DFT results

HSE12s predicts that Cs2PbCl2At2 in I4/mmm, No. 139 (under 6 GPa pressure) has a calculated energy gap of 2.40 eV.
r2SCAN+D3(BJ)+SOC predicts that Nb2ZnCl6 in C2/m, No. 12 (fixed Nb2CdCl6 cell) has a calculated energy gap of 0.00 eV.
DD-RSH-CAM predicts that CaWO4 in P2/c, No. 13 (-1.6% (100) biaxial strain) has a calculated energy gap of 6.45 eV.
HSEsol predicts that CdZn2S2Se in P3m1, No. 156 has a calculated energy gap of 2.15 eV.
HISS gives Zr2ZnAl3 in R-3m, No. 166 a calculated energy gap of 0.00 eV.
MVS predicts that SrCu2Te2 in I4/mmm, No. 139 (ε_[100] = +2.4%, uniaxial) has a calculated energy gap of 0.93 eV.
HISS+SOC predicts that NaLi2BiBr6 in R-3, No. 148 ((0001)-plane biaxial strain: +2.25%, cell clamped out of plane) has a calculated energy gap of 3.51 eV.
HSE06 hybrid DFT predicts that Y3Fe2In in P4/mmm, No. 123 (remark: doubtful: it relaxed to a cell whose proportions differ from the given one's by over 8%) has a calculated energy gap of 0.00 eV.
HSE06 hybrid DFT gives Ge2Si3C2 in R3m a calculated energy gap of 0.00 eV.
As measured, In0.25Ga0.75N (alloy, P63mc) has a band gap of 2.55 eV (film, 105 nm, 295 K, optical transmission). HSE06 hybrid DFT predicts that ordered In0.25Ga0.75N in Amm2, No. 38 (+1% (001) biaxial strain) has a calculated energy gap of 1.94 eV.
HSE06 hybrid DFT gives Ga2PBi in I-42d a calculated energy gap of 0.43 eV.
HSE06 hybrid DFT predicts that Zn2N in Pnnm (on the lattice of Co2N) has a calculated energy gap of 0.00 eV.